Calculated properties

Task: estimate the HSE06 hybrid DFT result for C$_{12}$H$_{22}$O$_{4}$Pb in P-1.
Answer: calculated E$_{g}$ 5.58 eV

Q: What does r2SCAN meta-GGA give for K$_{2}$NaV$_{5}$O$_{14}$·5H$_{2}$O in P-1?
A: The calculated E$_{g}$ is 2.61 eV.

Task: estimate the HSE06 hybrid DFT result for PdSi$_{2}$Y$_{2}$ in C2/m.
Answer: calculated E$_{g}$ 0.00 eV

Task: estimate the r2SCAN meta-GGA result for NiAgAu in P4/nmm.
Answer: calculated E$_{g}$ 0.00 eV

Q: What does HSE06 hybrid DFT give for CKNpO$_{5}$ in P6$_{3}$/mmc?
A: The calculated E$_{g}$ is 4.02 eV.

Q: What does HSE06 hybrid DFT give for Ag$_{2}$Cl$_{9}$CoRb$_{3}$ in P-3m1?
A: The calculated E$_{g}$ is 0.00 eV.

Q: What does r2SCAN meta-GGA give for Au$_{2}$MnPt$_{5}$ in I4/mmm?
A: The calculated E$_{g}$ is 0.00 eV.

Q: What does HSE06 hybrid DFT give for Rb4RhGeCl12 in P4/mmm?
A: The calculated E$_{g}$ is 1.46 eV.

Q: What does r2SCAN meta-GGA give for LaRh$_{2}$Si$_{2}$ in I4/mmm?
A: The calculated E$_{g}$ is 0.00 eV.

Task: estimate the r2SCAN meta-GGA result for BiMg$_{4}$NSb in Cmcm.
Answer: calculated E$_{g}$ 0.00 eV

Task: estimate the r²SCAN+rVV10 result for CaRb$_{2}$Te$_{4}$Th in P2/m.
Answer: calculated E$_{g}$ 1.69 eV

Q: What does HSE06 hybrid DFT give for Fe$_{2}$GeRu in Pmmm?
A: The calculated E$_{g}$ is 0.00 eV.

Q: What does HSE06 hybrid DFT give for La(OH)Br2 in P21/m?
A: The calculated E$_{g}$ is 4.82 eV.

Task: estimate the r²SCAN+U result for CoGaNiO$_{4}$ in P4$_{1}$22.
Answer: calculated E$_{g}$ 2.16 eV

Task: estimate the HSE06 hybrid DFT result for BiF$_{6}$HgNa in P3.
Answer: calculated E$_{g}$ 4.73 eV

Task: estimate the r2SCAN meta-GGA result for GaN$_{3}$Sr$_{3}$ in P6$_{3}$/m.
Answer: calculated E$_{g}$ 0.89 eV

Q: What does HSE06 hybrid DFT give for PaMo2O8 in Cm?
A: The calculated E$_{g}$ is 1.64 eV.

Task: estimate the r2SCAN meta-GGA result for Nb13In2 in P-1.
Answer: calculated E$_{g}$ 0.00 eV

Task: estimate the HSE06 hybrid DFT result for F$_{6}$Fr$_{2}$NaSb in Fm-3m.
Answer: calculated E$_{g}$ 5.46 eV

Q: What does r2SCAN meta-GGA give for TiNbVIr in F-43m?
A: The calculated E$_{g}$ is 0.00 eV.

Q: What does HSE06 hybrid DFT give for BaSrRu2O8 in R-3?
A: The calculated E$_{g}$ is 2.62 eV.

Q: What does HSE06 hybrid DFT give for F$_{6}$PbRb$_{2}$Tl in C2?
A: The calculated E$_{g}$ is 0.82 eV.

In the lab, CrSe2 (1H (trigonal prismatic) monolayer, P63/mmc) shows a band gap of 0.75 eV (monolayer, film, nanostructure, scanning tunneling spectroscopy).
Q: What does r²SCAN+rVV10 give for CrSe$_{2}$ in P-3m1?
A: The calculated E$_{g}$ is 0.00 eV.

Task: estimate the HSE06 hybrid DFT result for cubic O$_{7}$P$_{2}$Zr in Pa-3.
Answer: calculated E$_{g}$ 6.50 eV